First-principles data

Crystal & Symmetry & Case & Functional & Volume [Å³/atom] & expt. \\
\hline
BaBeAsH & P4/nmm & spin polarization neglected & PBE & 19.4 & - \\
LiAgCo2O4 & P63/mmc & - & r²SCAN+U & 9.4 & - \\
Tl2PdF4 & I4/mmm & - & r2SCAN & 18.0 & - \\
Pb2HfSe4 & Pbam & - & HSE06+D3 & 26.5 & - \\
Ti3Ni3ZnSi2 & P-62m & - & r2SCAN & 13.2 & - \\
WO3 & P2_1/c & - & r2SCAN & 13.3 & WO3 (P4/nmm): volume = 13.83 Å³/atom (diffraction) \\
RbLuCdF6 & P-3 & - & r2SCAN & 14.3 & - \\
cation-ordered orthorhombic ZnTiN2 & - & - & PBE & 12.2 & - \\
BiVO4 & P2_1/m & - & PBE & 16.4 & BiVO4 (Pbcn): volume = 13.51 Å³/atom (diffraction) \\
Li3CaF5 & Cmcm & - & r2SCAN & 10.0 & - \\
Ca2CrReO6 & Fm-3m & - & r2SCAN & 11.4 & - \\
NaVTeO6 & R3 & - & r2SCAN & 11.3 & - \\
Sc2Co & P6222 & - & PBEsol & 17.8 & Sc2Co (I4/mcm): volume = 19.04 Å³/atom (diffraction) \\
Y2CuMnO6 & P21/c & - & r2SCAN & 10.9 & - \\
AgCdF5 & P-1 & - & r2SCAN & 15.7 & - \\
LiCoPO4 & Pc & - & PBE+U & 12.5 & LiCoPO4 (Pnma): volume = 10.16 Å³/atom (298 K, diffraction) \\
MgZrF6 & R-3 & - & r2SCAN & 15.2 & - \\
RbAgHgTe2 & Cccm & - & HSEsol & 31.9 & - \\
CuFeS2 & I-42d & - & r²SCAN+rVV10 & 17.8 & volume = 18.22 Å³/atom (diffraction) \\
HgCdAsI2 & P2_1/c & - & r²SCAN+rVV10 & 31.1 & - \\
lanarkite-type Pb2O(SeO4) & - & - & PBE & 17.6 & - \\
Ru3Al2B2 & Cmmm & - & r2SCAN & 11.1 & - \\
MnRuF7 & P3m1 & - & r²SCAN+U & 15.7 & - \\
Li4GeS4 & I-42m & - & r2SCAN & 20.2 & Li4GeS4 (Pnma): volume = 18.59 Å³/atom (diffraction) \\